According to DFT (PBEsol), NaCP (space group Cm) (P = 0.5 GPa) has an average volume per atom of 20.0 Å^3/atom.
According to r2SCAN meta-GGA, CrPt5 (space group P4/mmm) has a second-order elastic constant C13 of 194.9 GPa, a second-order elastic constant C33 of 332.7 GPa, a second-order elastic constant C44 of 85.70 GPa, a largest local magnetic moment (spin contribution) of 3.001 Bohr magnetons, a Poisson's ratio (Hill) of 0.348 and a longitudinal sound velocity v_l (polycrystalline) of 4.311 km/s.
At the PET-MAD-S 1.6 (machine-learned potential) level, Cs2NbCl4I2 (space group I4/mmm) shows a minimum optical phonon frequency ω_min at the Γ point (imaginary modes negative) of 19.54 cm⁻¹.
At the DFT-LDA level, MoS2 (space group Pa-3) (P = 2 GPa) shows a net magnetic moment μ of 0.33 Bohr magnetons per atom.
At the PET-MAD-S 1.6 (machine-learned potential) level, CdTiSO6 (space group P-31c) shows an average volume per atom of 10.7 Å^3/atom.
According to r2SCAN meta-GGA, MnIrCoSn (space group F-43m) ([110] axis strained uniaxially by +2%) has a density of electronic states g(E) within roughly 0.2 eV on either side of the Fermi level of 0.277 states/eV per atom, an avg. Fermi velocity v_F of 6.406 10⁵ m/s, a DOS spin polarization near E_F of 57.51 % and a largest local magnetic moment (spin contribution) of 3.660 Bohr magnetons.
According to HSE06 hybrid DFT, TiNi5 (space group C2/m) has a density of electronic states g(E) within roughly 0.2 eV on either side of the Fermi level of 0.499 states/eV per atom.
At the TM level, MnPt2Ni3 (space group Pmmm) (at 12 GPa) shows a density of electronic states g(E) within roughly 0.2 eV on either side of the Fermi level of 1.329 states/eV per atom, a DOS spin polarization near E_F of 3.28 % and a largest local magnetic moment (spin contribution) of 3.040 Bohr magnetons.
At the rMS-RPBEl level, SrNbNO2 (space group Ima2) (at 5 GPa) shows a calculated lowest direct bandgap of 1.634 eV. As measured, SrNbNO2 (alloy, I4/mcm) at ambient pressure has a band gap of 1.9 eV (optical absorption edge).
At the MACE-MPA-0 (machine-learned potential) level, Ag2ZnSiSe2Te2 (space group C2) shows a bulk modulus B_0 of 42 GPa.
At the DFT (PBEsol) level, Sr3Ga2As4 (space group C2/c) (-1.6% biaxial strain in the (100) plane) shows an average volume per atom of 26.0 Å^3/atom.
According to vdW-DF3-opt2, InAl3As4 (space group Amm2) (remark: doubtful: it includes the strain energy of another functional's geometry) has an energy relative to the Pmm2 ordering of 7.531 meV per atom.
According to DFT (PBEsol), Cu2GeAs2 (space group I-42d) has a formation energy of 0.15 eV/atom.
At the DFT (PBEsol) level, Ti2Co3Ni2Al3 (space group P4mm) shows a lattice parameter along the a axis of 2.835 angstrom, a lattice parameter c of 14.91 angstrom, a mass density of 6.526 g/cm³, a mean NN distance of 2.483 angstrom, a d_min(Ni–first shell) of 2.471 angstrom and a distance from Ni to its farthest first-shell neighbor of 2.886 angstrom.
According to HISS+SOC, InGe2Te3 (space group Immm) (+3% biaxial strain parallel to (001), zero out-of-plane strain) has a calculated energy band gap of 0.00 eV.
According to HSE06 hybrid DFT, Y4Sn3Si5 (space group C2) has an average volume per atom of 22.9 Å^3/atom.